DFT results

At the CHGNet 0.3.0+D3(BJ) (machine-learned potential) level, K6Si2O7 in P21/c ((100)-plane biaxial strain: +1.5%) shows a volume of 17.3 Å³ per atom. As measured, unstrained K6Si2O7 (P21/c) has a volume of 17.05 Å³/atom (diffraction).
At the GGA-PBE level, an isolated sheet of ZrS2 (cell parameters taken from TiS2) shows a mean distance to the nearest neighbour of 2.520 Å, a height between the outermost atoms of 3.147 Å and a mean distance from the Zr site to its 6 nearest neighbours of 2.520 Å.
According to HSE06@PBE, MgZn2O3 in P63mc (at 12 GPa) has a calculated band gap of 3.42 eV. As measured, MgZn2O3 (alloy, P63mc) has a band gap of 3.99 eV (film, optical transmission).
According to GGA-PBEsol, tetragonal LaC2 in I4/mmm has a density of states within about 0.2 eV of the Fermi level of 0.332 states/eV per atom and a mean Fermi velocity of 7.460 10⁵ m/s.
At the r2SCAN+rVV10 level, an isolated sheet of NbW2S6 (isotropic in-plane strain of +2%) shows a density of states within about 0.2 eV of the Fermi level of 0.270 states/eV per atom.
At the PET-MAD-S 1.6 (machine-learned potential) level, Al4PAs2Sb in Pmm2 (+2.4% uniaxial strain along [100]) shows a volume of 24.1 Å³ per atom.
According to GGA-PBEsol, GeSn2N4 in P21/m has a density of 5.732 g/cm³, a mean distance to the nearest neighbour of 1.922 Å, a lattice constant a of 8.519 Å, a lattice constant b of 3.308 Å, a lattice constant c of 8.606 Å and a β of the conventional cell of 119.0 °.
At the LDA level, PbLaSn2O6 in R32 shows a density of states within about 0.2 eV of the Fermi level of 0.148 states/eV per atom.
At the PW91 level, CaMnSi in P4/nmm shows a net moment of 0.65 μB per atom.
At the vdW-DF level, PtAl4 in Ccce (remark: doubtful: the k-mesh, or the interpolation on it, may be too coarse) shows a density of states within about 0.2 eV of the Fermi level of 0.400 states/eV per atom.
At the LDA+SOC level, rock-salt ZrN in Fm-3m shows a density of states within about 0.2 eV of the Fermi level of 0.327 states/eV per atom and a mean Fermi velocity of 10.28 10⁵ m/s.
According to rVV10, Zn4As2Se in P-6m2 (remark: doubtful: it includes the strain energy of another functional's geometry) has an energy of formation of -0.17 eV per atom.